Crystal	Symmetry	System	experimental value	Theory	Result
Zn<sub>3</sub>InSi	No. 38	-	-	r2SCAN meta-GGA	volume 18.0 Å³/atom
pyrochlore Y2Ti2O7	Fd-3m	-	volume 11.70 Å³/atom (293 K, diffraction)	r2SCAN meta-GGA	volume 11.7 Å³/atom
AuSiNS	No. 15	-	-	r2SCAN+rVV10	net moment 0.00 μB/atom
Mn<sub>2</sub>CuAl<sub>3</sub>	No. 123	-	-	r2SCAN meta-GGA	bulk modulus 111 GPa
BaSn2AsN	P-1	-	-	r2SCAN meta-GGA	volume 26.9 Å³/atom
In<sub>2</sub>SbTe<sub>5</sub>	No. 12	-	-	r2SCAN+rVV10	energy of formation -0.28 eV/atom
chromium disilicide(311)	No. 70	spin-unpolarized	-	r2SCAN meta-GGA	surface energy 1.95 J/m2
Rb<sub>3</sub>Na<sub>2</sub>SiP<sub>3</sub>	No. 64	-	-	LAK	density 2.87 g/cm³; energy above competing phases -4 meV/atom
GaV<sub>2</sub>O<sub>4</sub>	No. 141	-	-	r2SCAN+U	density 5.32 g/cm³; energy above competing phases -44 meV/atom; states at Fermi level 0.13 per eV per atom
Cu3FeRh4O9	P-6m2	-	-	r2SCAN+U+rVV10	gain of the lowest order found, collinear or not, over the try's own 21.9 meV per magnetic atom
Ag<sub>2</sub>ZnCoS<sub>3</sub>	No. 6	-	-	r2SCAN+rVV10	energy of formation -0.44 eV/atom
Ni<sub>2</sub>HfO<sub>4</sub>	No. 63	-	-	r2SCAN+U	net moment 0.00 μB/atom